Within PBEsol, the (0001) facet of tantalum nitride (Ta5N6) (#193) is found to have a vacuum work function of 3.68 eV.
Within r2SCAN, the Hf5O2N5(31-3) surface (#12) is found to have a vacuum work function of 2.69 eV.
The (310) facet of scandium mercury nitride (Sc3HgN) (#221) was studied in r2SCAN, where its vacuum work function equals 3.07 eV.
Within r2SCAN, the (11-20) facet of barium molybdenum nitride (Ba3MoN3) (#148) is found to have a vacuum work function of 2.35 eV.
Within r²SCAN+rVV10, the (0001) facet of Sr-Pt compound Sr2Pt (#166) is found to have a vacuum work function of 2.82 eV.
The (10-16) facet of Dy-Pt-In compound DyPt2In (#194) was studied in PBEsol, where its vacuum work function equals 3.67 eV.
The (111) facet of copper molybdenum bromide (Cu2MoBr6) (#12) was studied in r²SCAN+rVV10, where its vacuum work function equals 5.91 eV.
the Zr5CSb3(0001) surface (#193) was studied in r2SCAN, where its vacuum work function equals 3.26 eV.
The (111) facet of calcium rhodium silicide (Ca2Rh3Si5) (#15) was studied in r2SCAN, where its vacuum work function equals 3.92 eV.
Within r²SCAN+rVV10, the (105) surface of SrCu2As2 (I4/mmm) is found to have a vacuum work function of 3.55 eV.
The (121) facet of lanthanum iridium silicide (LaIr5Si2) (#71) was studied in r2SCAN, where its vacuum work function equals 4.55 eV.
The (001) surface of Ca6Pt5 (Immm) was studied in r2SCAN, where its vacuum work function equals 2.59 eV.
The (131) facet of yttrium tin selenide (Y3SnSe2) (#12) was studied in r2SCAN, where its vacuum work function equals 3.22 eV.
The (010) facet of Hf-Mo-Al compound HfMoAl (#63) was studied in r2SCAN, where its vacuum work function equals 4.30 eV.
The (11-1) facet of Ti-Mn-Ni-Al compound TiMn8Ni9Al18 (#12) was studied in r2SCAN, where its vacuum work function equals 4.70 eV.
the tetragonal Pt2Si(213) surface was studied in r²SCAN+rVV10, where its vacuum work function equals 5.22 eV. When Pt2Si (I4/mmm) is measured, the work function is 5.17 eV (photoemission in ultrahigh vacuum).